Simulation summary

At the HISS level, zinc aluminate (ZnAl₂O₄) (Cmcm) shows a mean atomic volume of 9 Å3/atom. Experiment gives ZnAl2O4 (Fd-3m) a volume of 9.44 Å³/atom (diffraction).
At the DFT-PBEsol level, Br2 I3 In1 K4 (C2/m) (ε_[010] = +1%, uniaxial) shows a minimum optical phonon frequency ω_min at the Γ point (imaginary modes negative) of 19.28 1/cm, an average ε∞ of 3.519 and a directionally averaged long-wavelength refractive index of 1.876.
According to DFT-r2SCAN, wurtzite zinc telluride has a mean atomic volume of 29 Å3/atom. Experiment gives it a volume of 27.59 Å³/atom (diffraction).
According to r2SCAN+rVV10, CaMnRhAs2 (F222) has a N(E) within ~0.4 eV of EF of 0.525 states/eV per atom.
At the DFT (LDA) level, WCr2 (Fd-3m) shows a mean atomic volume of 12 Å3/atom.
At the SevenNet-0 (machine-learned potential) level, NaSrZnBi (F-43m) shows a formation energy per atom of -0.4 eV atom⁻¹.
At the rVV10 level, Zr2Pt2S2Te3Se3 (Cm) shows a N(E) within ~0.4 eV of EF of 0.261 states/eV per atom and a mixing energy relative to ZrPtSSe₃ and ZrPtSTe₃ in the Pm structure of 20.20 meV atom⁻¹.
At the DFT-PBEsol level, Al1 As1 Ga1 Sb1 (R3m) (biaxially strained by -1% in the (0001) plane) shows a mean atomic volume of 25 Å3/atom.